We ran DFT-HSE06 on Zr2MnIr2NiAl2 (P-4m2) and found that its lowest optical phonon at the zone centre (negative if imaginary) is 106.7 cm⁻¹.

When NiWAs2 (P63/mmc) is calculated with PET-OMat-S (machine-learned potential), the lowest optical phonon at the zone centre (negative if imaginary) is 69.78 cm⁻¹.

We ran SevenNet-l3i5 (machine-learned potential) on PbNi2F6 (P-31m) and found that its lowest optical phonon at the zone centre (negative if imaginary) is 81.17 cm⁻¹.

We ran PET-OMat-S (machine-learned potential) on tetragonal LaPt₂Ga₂ (P4/nmm) and found that its lowest optical phonon at the zone centre (negative if imaginary) is 47.78 cm⁻¹.

We ran PET-MAD-S 1.6 (machine-learned potential) on monoclinic AgGa₂S₃I (Cm) and found that its lowest optical phonon at the zone centre (negative if imaginary) is 30.06 cm⁻¹.

We ran PET-OMAD-S (machine-learned potential) on tetragonal CaMg₂BN₃ (I4/mmm) and found that its lowest optical phonon at the zone centre (negative if imaginary) is 127.7 cm⁻¹.

We ran DFT-PBEsol on orthorhombic TaTiCo₆ (Pmm2) and found that its lowest optical phonon at the zone centre (negative if imaginary) is 121.4 cm⁻¹.

We ran rVV10 on monoclinic C₆H₈N₂O₂Te (P2₁/c) and found that its lowest optical phonon at the zone centre (negative if imaginary) is 24.08 cm⁻¹.

When tetragonal CS₂ (P4₂/mnm) (under biaxial strain of +1.5% in the (001) plane) is calculated with PET-OMAD-S+D3(BJ) (machine-learned potential) (remark: doubtful: it relaxed to a cell whose proportions differ from the given one's by over 8%), the lowest optical phonon at the zone centre (negative if imaginary) is 36.40 cm⁻¹.

We ran EAM (force field) on tetragonal PtPd₂Au (P4/mmm) and found that its lowest optical phonon at the zone centre (negative if imaginary) is 63.55 cm⁻¹.

We ran PET-OMAD-S (machine-learned potential) on NaLiV2S4 (P-3m1) and found that its lowest optical phonon at the zone centre (negative if imaginary) is 64.91 cm⁻¹.

When rhombohedral Na₂CrO₄ (R3̄) is calculated with DFT-PBEsol, the lowest optical phonon at the zone centre (negative if imaginary) is 32.96 cm⁻¹, the mean electronic relative permittivity is 2.646, the long-wavelength refractive index (mean over directions) is 1.627 and the birefringence (extraordinary less ordinary index) is 0.003. Measurements on Na2CrO4 (Cmcm) find a refractive index of 1.765 (powder, at 589 nm, least principal value, grain immersion in white light).

We ran DFT-PBEsol on Sr2Ta2O7 (C2/m) and found that its lowest optical phonon at the zone centre (negative if imaginary) is 70.94 cm⁻¹, its mean electronic relative permittivity is 3.323 and its long-wavelength refractive index (mean over directions) is 1.823.

When orthorhombic MgTiO₃ (Cmcm) is calculated with SevenNet-0 (machine-learned potential), the lowest optical phonon at the zone centre (negative if imaginary) is -70.04 cm⁻¹.

We ran SevenNet-l3i5 (machine-learned potential) on tetragonal NbRu₅CuAl₅ (I4̄m2) and found that its lowest optical phonon at the zone centre (negative if imaginary) is 93.41 cm⁻¹.

When cubic NiHgC₆N₆ (Fm3̄m) is calculated with DFT-PBEsol, the lowest optical phonon at the zone centre (negative if imaginary) is 21.72 cm⁻¹, the mean electronic relative permittivity is 2.729, the long-wavelength refractive index (mean over directions) is 1.652 and the birefringence (extraordinary less ordinary index) is 0.000.

When FePdNi6 (P4/mmm) is calculated with DFT (LDA), the lowest optical phonon at the zone centre (negative if imaginary) is 143.0 cm⁻¹.

We ran HSE06+D3 on monoclinic CCl₃F₃Si (C2/m) (at 3 GPa) and found that its lowest optical phonon at the zone centre (negative if imaginary) is 23.99 cm⁻¹.

When rhombohedral KBe₂BO₃F₂ (R32) is calculated with DFT-PBEsol, the lowest optical phonon at the zone centre (negative if imaginary) is 77.46 cm⁻¹, the mean electronic relative permittivity is 2.221, the long-wavelength refractive index (mean over directions) is 1.490 and the birefringence (extraordinary less ordinary index) is -0.092. In the lab, it shows a refractive index of 1.477 (single crystal, at 656.3 nm, in the basal plane) and a size of the birefringence of 0.08 (single crystal, at 200 nm).

We ran MACE-MPA-0 (machine-learned potential) on YAl2 (Fd-3m) and found that its lowest optical phonon at the zone centre (negative if imaginary) is 113.9 cm⁻¹.

When tetragonal Li₂Bi₂O₂SSe (P4mm) is calculated with rev-vdW-DF2, the lowest optical phonon at the zone centre (negative if imaginary) is 50.47 cm⁻¹.

We ran DFT-HSE06 on rhombohedral Ta₂W₅ (R3̄m) and found that its lowest optical phonon at the zone centre (negative if imaginary) is 138.8 cm⁻¹.

We ran DFT-PBEsol on CsMg4SbBi2 (P4/mmm) and found that its lowest optical phonon at the zone centre (negative if imaginary) is 41.86 cm⁻¹.

We ran PET-MAD-S 1.6 (machine-learned potential) on monoclinic Rb₂Ge₃Te₅ (C2/m) and found that its lowest optical phonon at the zone centre (negative if imaginary) is 17.15 cm⁻¹.